Calculated properties

formula & space group & system & functional & remark & volume [Å³/atom] & measured \\
\hline
3R-WSe$_2$ & - & - & GFN1-xTB (tight binding) & - & 18.8 & WSe2 (P63/mmc): volume 20.26 Å³/atom (diffraction) \\
ordered Sn$_{0.5}$Ge$_{0.5}$Se & Cm & - & PBEsol & - & 24.7 & - \\
Fe$_2$SbTe & P-6m2 & - & MACE-MPA-0 (machine-learned potential) & - & 17.7 & - \\
NiPdAgSn & P4/mmm & 2 + 2 superlattice & SevenNet-l3i5 (machine-learned potential) & doubtful: it relaxed to a cell whose proportions differ from the given one's by over 8% & 16.1 & - \\
NbWMo2C2Si2 & P3m1 & 1 + 1 superlattice & PET-OMat-S (machine-learned potential) & - & 12.9 & - \\
wurtzite InN & P63mc & - & PBEsol & - & 15.4 & volume 15.39 Å³/atom (diffraction) \\
MoWS$_3$Se & P3m1 & 2 + 2 superlattice & GFN1-xTB (tight binding) & - & 17.7 & - \\
Th$_2$P$_2$SeS & P4mm & 1 + 1 superlattice & r2SCAN & - & 22.6 & - \\
ordered Hf$_{0.5}$Zr$_{0.5}$ & P-3m1 & 2 + 2 superlattice & PBE & - & 22.9 & - \\
TiCrCoNiSb2 & R3m & 2 + 2 superlattice & SevenNet-l3i5 (machine-learned potential) & - & 17.1 & - \\
CoTa$_2$ & Fm-3m & - & PBEsol & - & 16.8 & CoTa2 (I4/mcm): volume 15.49 Å³/atom (diffraction) \\
Hf$_2$SiGeO$_8$ & I-4 & - & PBEsol & - & 9.9 & - \\
ordered Zn$_{0.5}$Cd$_{0.5}$Te & P3m1 & 4 + 4 superlattice & Stillinger-Weber (force field) & - & 31.0 & - \\
TaNbAsP & Imm2 & - & PBE & - & 16.9 & - \\
rock-salt MgSe & Fm-3m & - & PBEsol & - & 20.2 & - \\
In$_3$GaTeSeS$_2$ & P3m1 & 3 + 3 superlattice & PET-OMat-S+D3(BJ) (machine-learned potential) & - & 28.0 & - \\